rVV10 predicts that palladium diselenide (PdSe₂) (space group #14) (+2% (001) biaxial strain) has a lowest optical phonon frequency at Γ (imaginary shown as negative) of 60.09 cm^-1.
DFT-PBEsol gives tetragonal strontium molybdate (+3% (100) biaxial strain) an average volume per atom of 14.8 Å^3/atom. Experiment gives unstrained SrMoO4 (I41/a) a volume of 14.64 Å³/atom (298 K, diffraction).
DFT-PBEsol gives MnCo₂Ge (space group #225) (remark: without LO-TO splitting) a highest Γ-point phonon frequency of 277 cm^-1.
DFT-HSE06 gives B2 CoGa (space group #221) (+4.5% shear, axes [001] and [110]) a lowest optical phonon frequency at Γ (imaginary shown as negative) of 212.4 cm^-1.
DFT-PBEsol gives Ba3CaP4As4 (space group Cm) an average volume per atom of 25.0 Å^3/atom.
r2SCAN+D3(BJ) gives SC16 gallium arsenide a calculated E_gap of 0.00 eV. Measurements on GaAs (zincblende, F-43m) find a band gap of 1.42 eV (298 K).
DFT-PBEsol gives Sc₆NiRu₂Ir₃ (space group #12) (remark: doubtful: it relaxed to a cell whose proportions differ from the given one's by over 8%) a bulk elastic modulus of 165 GPa.
r2SCAN+rVV10 gives Ca₃Sc₄O₉ (space group #148) an average volume per atom of 12.9 Å^3/atom.
DFT-r2SCAN gives V6PtAl (space group Pm-3) a ρ of 8.036 g/cc, a mean nearest-neighbor separation of 2.448 Å, a cell parameter a of 4.777 Å and an average V-site bond length (14 nearest neighbors) of 2.776 Å.
PBEsol+DMFT predicts that VNi2 (space group Cmcm) has a max. long-lived d moment (PM state) of 0.444 Bohr magnetons, a largest instantaneous d-shell moment m_inst of 1.933 Bohr magnetons and an effective mass enhancement of 1.551.
DFT-PBEsol predicts that MgLuScIn (space group F-43m) (remark: without LO-TO splitting) has a highest Γ-point phonon frequency of 241 cm^-1.
DFT-r2SCAN gives TaOsP (space group #189) a density of states N(E) averaged over approximately E_F ± 0.2 eV of 0.734 states/eV per atom.
optB86b-vdW predicts that Si₃C (space group #12) (+0.75% (001) biaxial strain) has a density of states N(E) averaged over approximately E_F ± 0.2 eV of 0.261 states/eV per atom.
DFT-PBEsol predicts that ordered Mg₂Sn₀.₅Ge₀.₅O₄ (space group #216) has a lowest optical phonon frequency at Γ (imaginary shown as negative) of 156.8 cm^-1, a relative permittivity ε_r (electronic contribution, averaged over directions) of 3.651, an isotropically averaged refractive index n(λ → ∞) of 1.911 and a n_e − n_o of 0.000.
MEAM (force field) gives A15 Ti₃Pt (+2% (111) biaxial strain) an energy difference ΔE with respect to the unstrained lattice of 6.165 meV atom⁻¹ and a mean in-plane stress σ_∥ (positive = tensile) of 2.952 GPa.
PET-OMAD-S (machine-learned potential) predicts that gallium monoxide (GaO) (space group #71) has an average volume per atom of 13.5 Å^3/atom.